Experiment gives GdPdSn (Pnma) a volume of 22.08 Å³/atom (diffraction). Calculations on GdPdSn (P-62m) with GGA-PBEsol yield an atomic volume of 21 Å³/atom.
With HSE, we obtain for a Cd substitutional on Pt in Pt2 Si3 (P6<sub>3</sub>/mmc, hexagonal) (1 in 12) an electronic DOS in a window of about ±0.4 eV centered on the Fermi energy of 0.221 states/eV per atom.
With HSE, we obtain for a neutral Mg vacancy (site 1 of 2) in Hf2 Mg3 N6 Ta1 (C2/m, monoclinic) (36-atom cell) an electronic DOS in a window of about ±0.4 eV centered on the Fermi energy of 0.089 states/eV per atom.
Calculations on a Cu substitutional on Co in C2 Ca2 Co1 N2 (C2/c, monoclinic) (1 in 4) with PET-OMat-S (machine-learned potential) yield a substitution energy E<sub>sub</sub> of 1.9 eV.
Calculations on Mo1 S5 Se1 Sn1 W1 (Cm, monoclinic) with PET-OMat-S (machine-learned potential) (remark: doubtful: it includes the strain energy of another functional's geometry) yield a mixing energy relative to SnWMoS<sub>6</sub> and SnWMoSe<sub>6</sub> in the Cm structure of -4.869 meV per atom.
Calculations on the Au3 Cu1 Mg4 (11-20) surface (R-3m, rhombohedral) (4.6 Å film) with HSE (remark: doubtful: it includes the strain energy of another functional's geometry) yield a surface energy σ of 0.9 J m⁻².
With vdW-DF-C09, we obtain for LaGa2SiGe (P3m1) an electronic DOS in a window of about ±0.4 eV centered on the Fermi energy of 0.353 states/eV per atom.
With r²SCAN, we obtain for Pd substituting for Ir (14-fold site) in Zr3Ir4 (R-3) (1 in 16) an electronic DOS in a window of about ±0.4 eV centered on the Fermi energy of 0.549 states/eV per atom.
With rev-vdW-DF2, we obtain for the ordered Mg<sub>0.75</sub>Zn<sub>0.25</sub>Au (110) surface (P4/mmm, tetragonal) (9.2 Å film) a calculated bandgap of 0.0 eV.
With r²SCAN+rVV10, we obtain for the Ni3 V2 (110) surface (Cmcm, orthorhombic) (8.3 Å film) (remark: doubtful: it includes the strain energy of another functional's geometry) a surface energy σ of 3.0 J m⁻².
With PET-MAD-S 1.6 (machine-learned potential), we obtain for Ti3Cu2AgS8 (R-3m) a Hill shear modulus of 29.87 GPa, a Young's modulus (Voigt–Reuss–Hill average) of 80.46 GPa, an elastic tensor component C<sub>11</sub> of 137.2 GPa, an elastic tensor component C<sub>12</sub> of 58.92 GPa, an elastic tensor component C<sub>13</sub> of 62.26 GPa and an elastic tensor component C<sub>33</sub> of 147.1 GPa.
Calculations on the Cr1 F6 Sr1 (11-20) surface (R-3m, rhombohedral) (3.6 Å film) with vdW-DF2 (remark: doubtful: it includes the strain energy of another functional's geometry) yield a surface energy σ of 0.4 J m⁻².
With SevenNet-0 (machine-learned potential), we obtain for Ca3 Ga1 In2 Zn9 (Fmm2, orthorhombic) a ΔE<sub>f</sub> of -0.3 eV/atom.
Calculations on the Co4 Mn1 (110) surface (I4/m, tetragonal) (11.6 Å film) with BEEF-vdW yield an E<sub>vac</sub> − E<sub>F</sub> of 4.7 eV.
Calculations on neutral antisite Cu on the Pt sublattice in Cu5 Pt2 Rh1 (I4/mmm, tetragonal) (32-atom cell, from the pure elements) with r²SCAN yield an E<sub>f</sub> of 0.3 eV.
With r²SCAN, we obtain for a neutral In vacancy in In2 N1 Sc6 (Fm-3m, cubic) (36-atom cell, from the pure elements) an E<sub>f</sub> of 4.0 eV.